| Crystal | Symmetry | System | experimental value | Method | Average volume per atom [A^3/atom] |
|---|---|---|---|---|---|
| rhombohedral RbS$_{2}$Y | R3m | - | RbS2Y (R-3m): volume = 26.95 Å³/atom (302 K, diffraction) | SevenNet-0 (machine-learned potential) | 28.0 |
| orthorhombic Al$_{3}$La$_{2}$Sn | Pmm2 | - | - | r2SCAN+D3(BJ) | 25.8 |
| tetragonal InSn | I4$_{1}$/amd | - | - | PET-MAD-S 1.6 (machine-learned potential) | 26.6 |
| tetragonal AlCaMgZn$_{2}$ | I-4m2 | -0.75% biaxial strain in the (001) plane | - | SOGGA | 20.0 |
| monoclinic As$_{2}$V | C2/m | - | - | r2SCAN | 16.0 |
| trigonal F$_{6}$RbRhSr | P312 | - | - | HSE06 | 17.5 |
| SrCuTeF | P4/nmm | -1.2% uniaxial strain along [100] | - | PBEsol | 19.9 |
| HfTi5Mo2Ga4 | C2/m | +1.6% biaxial strain in the (001) plane | - | PET-OMAD-S (machine-learned potential) | 16.0 |
| tetragonal AgCuSc$_{2}$Se$_{4}$ | I-42m | -0.75% uniaxial strain along [001] | - | PET-OMAD-S (machine-learned potential) | 24.9 |
| Al2CTe | P-4m2 | - | - | LDA | 18.1 |
| rhombohedral Ag$_{5}$In | R32 | - | - | r2SCAN+SOC | 17.9 |
| monoclinic Al$_{2}$Rh | C2/m | - | - | PBEsol | 14.3 |
| trigonal Se$_{3}$SnTeZn$_{3}$ | P3m1 | - | - | r2SCAN+rVV10 | 26.4 |
| monoclinic Be$_{2}$CdSe$_{2}$Te$_{4}$Zn$_{3}$ | C2 | - | - | PET-OMat-S (machine-learned potential) | 26.1 |
| rhombohedral IrNiPtSi$_{3}$ | R3m | - | - | r2SCAN | 14.9 |
| tetragonal ordered Sn$_{0.125}$Si$_{0.875}$ | P-4m2 | +0.5% biaxial strain in the (001) plane | - | TPSS | 22.0 |
| orthorhombic Ir$_{3}$Ru | Cmmm | - | - | BEEF-vdW | 14.4 |
| trigonal GeMg$_{4}$O$_{8}$Si | P3m1 | - | - | PBEsol | 10.8 |
| rhombohedral As$_{2}$CaGa$_{2}$ | R-3m | - | - | WC | 23.0 |
| tetragonal Hg$_{2}$S$_{4}$SeZn$_{3}$ | I-4m2 | - | - | HSE06 | 22.8 |
| cubic Cs$_{2}$I$_{6}$Ti | - | - | - | PET-OMAD-S (machine-learned potential) | 40.2 |
| tetragonal HfN$_{4}$NbTi$_{2}$ | I4/mmm | - | - | PBEsol | 10.2 |
| FeCu4S4 | I-42m | at 3 GPa | - | HSE06 | 16.6 |
| tetragonal Mg$_{2}$Sb$_{2}$Sr | I4/mmm | - | Mg2Sb2Sr (P-3m1): volume = 29.96 Å³/atom (diffraction) | PBEsol | 28.6 |